Simulation summary

Mo8SiGe3 in P422 by HSE → volume 14.9 Å³ per atom
ZrGa7 in Fm-3m by HSEsol → volume 17.2 Å³ per atom
Sc3VO4Br4 in Fmm2 by r2SCAN+D3(BJ) → hole mass (harmonic mean over directions) 4.341 m_e, highest zone-centre vibration of the computed cell 660.0 cm⁻¹, largest spin moment on one atom 1.643 μB, energy of mixing from ScOBr and VOBr in the Pmmn structure 8.926 meV/atom
intermetallic Ta2Nb2Pt in Cm by r²SCAN → mean distance from Ta to its 14 nearest neighbours 3.015 Å, mean distance from Nb to its 14 nearest neighbours 3.016 Å
PRbTe3 in Immm by HSE → calculated band gap 0.00 eV
TiAlTa2C4 (titanium aluminum tantalum carbide) in P2/m by rVV10 → density of states within about 0.2 eV of the Fermi level 0.220 states/eV per atom
intermetallic VFe4AlSn2 in R-3m by PET-OMat-S (machine-learned potential) → volume 13.3 Å³ per atom
Ba2SrMg2Sb4 in C2/m by GAM → energy of formation -0.47 eV per atom
intermetallic V2CuGa in P4/mmm by HSE (remark: without LO-TO splitting) → top optical phonon 298 cm⁻¹
BaMg2N2 (barium magnesium nitride) in P-3m1 by HSE → calculated smallest direct gap 2.304 eV
ordered LaAl0.5Ga0.5 in Amm2, on the lattice of La2AlSi by GGA-PBEsol → lowest optical phonon at the zone centre (negative if imaginary) 73.16 cm⁻¹
Ta2CSn in R-3m by GGA-PBEsol → lowest optical phonon at the zone centre (negative if imaginary) 70.12 cm⁻¹
Cu2MgSeSiTe3 in Cm by HISS (remark: without LO-TO splitting) → top optical phonon 402 cm⁻¹
intermetallic Be4IrIn in F-43m by GGA-PBEsol → volume 10.6 Å³ per atom
ZnY2O4 (zinc yttrium oxide) in Fd-3m by GGA-PBEsol → calculated smallest direct gap 2.528 eV
intermetallic VRh in Cmmm, +3% biaxial strain in the (100) plane by SevenNet-0 (machine-learned potential) → lowest optical phonon at the zone centre (negative if imaginary) 84.97 cm⁻¹
S4Te2Zr3 in P3m1 by rVV10 → volume 25.8 Å³ per atom
Ca2CdAs2 (calcium cadmium arsenide) in Cmc2_1 by GGA-PBEsol → volume 24.6 Å³ per atom [measured: volume = 25.44 Å³/atom (296 K, diffraction)]
AgAl4Au4Sr2Zn in C2/m, at 2 GPa by BEEF-vdW → calculated band gap 0.00 eV
intermetallic MgScPtRh in F-43m by GGA-PBEsol → bulk modulus 146 GPa
ordered CdS0.8Se0.2 in R3m by TASK → calculated smallest direct gap 2.204 eV
Cs4BeAs2 (cesium beryllium arsenide) in R-3m, on the lattice of Cs4BeP2 by MACE-MPA-0 (machine-learned potential) (remark: without LO-TO splitting) → top optical phonon 811 cm⁻¹
MgIrP (magnesium iridium phosphide) in P-6m2 by HSE (remark: doubtful: it includes the strain energy of another functional's geometry) → energy of formation -0.59 eV per atom
SbScSe3 in P2_1/m by PET-OMAD-S+D3(BJ) (machine-learned potential) (remark: without LO-TO splitting) → top optical phonon 269 cm⁻¹